Calculated properties

crystal	symmetry	system	method	remark	result	lab value
CuFeSb (copper iron antimonide)	P4/nmm, tetragonal	-	PBEsol	-	magnetic moment 0.7 μB/atom	saturation moment per atom 0.5667 μB (polycrystal, 2 K, SQUID magnetometry)
Cu2Al3	P-3m1	Sn substituting for Cu, 1 in 12	LDA	-	density of states within about 0.4 eV of the Fermi level 0.300 states/eV per atom	-
Ir6Fe3Ni5 intermetallic	Amm2, orthorhombic	-	PET-OMat-S (machine-learned potential)	-	transverse speed of sound in a polycrystal 2.817 km/s; elastic Debye temperature 399.6 K	-
Sc2ZnVO6 (scandium zinc vanadium oxide)	P1, triclinic	-	GW (G0W0@r²SCAN)	-	calculated gap between filled and empty levels 1.949 eV	-
WSi2C3	I-4m2	(100) surface, 6.2 Å film	r2SCAN	-	mean distance to the nearest neighbour 1.852 Å; distance between the film's outermost nuclei 5.047 Å; shortest distance between two atoms 1.781 Å	-
Al4AsGa2Sb5	C2, monoclinic	neutral Al vacancy (next to 4 Sb), 36-atom supercell, referenced to the pure elements	PBEsol	-	formation energy 2.3 eV	-
NbIr4Al5 intermetallic	P4/mmm, tetragonal	(110) surface, t_film = 8.4 Å	r2SCAN	-	mean distance to the nearest neighbour 2.547 Å; distance between the film's outermost nuclei 6.648 Å; shortest distance between two atoms 2.489 Å	-
MgSc6In	P4/mmm	Cd substituting for Sc (next to 2 In, 2 Mg and 8 Sc), 1 in 24	r2SCAN	-	lattice constant a 4.534 Å; lattice constant c 9.169 Å; mean distance from the doped site to its 12 nearest neighbours 3.190 Å; change in volume per atom -0.437 %	-
CuHfNS	R-3m, rhombohedral	-	r2SCAN	-	volume 14 Å³/atom	-
Ta2NbIn2S6 (tantalum niobium indium sulfide)	C2, monoclinic	neutral interstitial S, calculated in a cell of 33 atoms	vdW-DF2	-	density of states within about 0.4 eV of the Fermi level 0.295 states/eV per atom	-
BaCaAl4O8 (barium calcium aluminum oxide)	Pm, monoclinic	-	SevenNet-0+D3(BJ) (machine-learned potential)	-	volume 11 Å³/atom	-
Rh2InP (rhodium indium phosphide)	Pmmn, orthorhombic	(100) surface, t_film = 7.1 Å	PBEsol	-	calculated band gap 0.0 eV	-
CCr2LaSi2	P4/mmm, tetragonal	neutral O at an interstitial site, 24-atom supercell, referenced to the pure elements	HSE06	doubtful: it includes the strain energy of another functional's geometry	formation energy -5.2 eV	-
HfTaMn2 intermetallic	P4/mmm, tetragonal	(110) surface, t_film = 8.7 Å	PBEsol	-	surface energy 2.7 J/m2	-
MgPb7S4Se4	Cm, monoclinic	-	HSE06	-	calculated band gap 1.1 eV	-
N2OZr2(101) surface	I4/mmm, tetragonal	t_film = 7.5 Å	GAM	doubtful: it includes the strain energy of another functional's geometry	surface energy 0.8 J/m2	-
Fe2O7P2	-	slab model of the (010) surface, t ≈ 12 Å, outermost Fe atoms replaced with Sn	r2SCAN	-	electron affinity 3.2 eV	-
Ba2Sr2Ca3 intermetallic	P-1, triclinic	-	HSE06	doubtful: it includes the strain energy of another functional's geometry	formation energy 0.0 eV/atom	-
AsMoP	P1, triclinic	-	PET-OMat-S (machine-learned potential)	-	bulk modulus 153 GPa	-
Ge2Sc5Te2	Cmce, orthorhombic	neutral Te vacancy, 36-atom supercell, referenced to the pure elements	r²SCAN+D3(BJ)	-	formation energy 4.4 eV	-
Hf2MoSi2	P4/mbm	-	OFR2	-	density of states within about 0.2 eV of the Fermi level 0.316 states/eV per atom	-
wolframite-type MoNiO4	P2/c, monoclinic	Au incorporated on the Mo sublattice, site fraction 1/4	r2SCAN	not the ground state	calculated widest gap near the Fermi level 0.334 eV; calculated gap between filled and empty levels 0.168 eV	undoped MoNiO4 (P2/c): band gap 1.7 eV (polycrystal, 295 K, optical reflectance edge)
Zr2Pd2InBi intermetallic	I-42d, tetragonal	-	PBEsol	-	hole mass (harmonic mean over directions) 0.625 m_e	-
LaCe5CoSn2 intermetallic	Amm2, orthorhombic	-	PBEsol	-	magnetic moment 0.1 μB/atom	-
NbRu4CuAl4 intermetallic	Amm2, orthorhombic	(010) surface, t_film = 4.2 Å	BEEF-vdW	-	density of states within about 0.2 eV of the Fermi level 0.712 states/eV per atom	-
GaAl4P2As3	I-4m2	(100) surface, 7.9 Å film	PET-MAD-S 1.6 (machine-learned potential)	-	surface energy 0.9 J/m2	-
Pd5Au2Zn2	C2/m	(010) surface, 7.9 Å film	HISS	-	calculated band gap 0.0 eV	-
TaNbVN3 (tantalum niobium vanadium nitride)	P3m1, trigonal	C incorporated on the N sublattice (next to 3 Nb and 3 Ta), 8.33% C doping	HSE12s	-	density of states within about 0.4 eV of the Fermi level 0.215 states/eV per atom	-
orthorhombic N2SiZn	-	Mn incorporated on the Zn sublattice, site fraction 1/8	PBEsol	-	net spin moment of the cell 5 μB; largest spin moment on one atom 3.928 μB	-
Na3ScF6	P21/c	(001) surface, 4.1 Å film	HISS	-	calculated smallest direct gap 8.725 eV	-
Al4As4InP(010) surface	Cm, monoclinic	t_film = 8.1 Å	r2SCAN	-	ionization potential 5.6 eV	-
Pt4S3Se3Te2	P1	Bi substituting for Te (site 1 of 2), 1 in 4	rVV10	-	density of states within about 0.4 eV of the Fermi level 0.391 states/eV per atom	-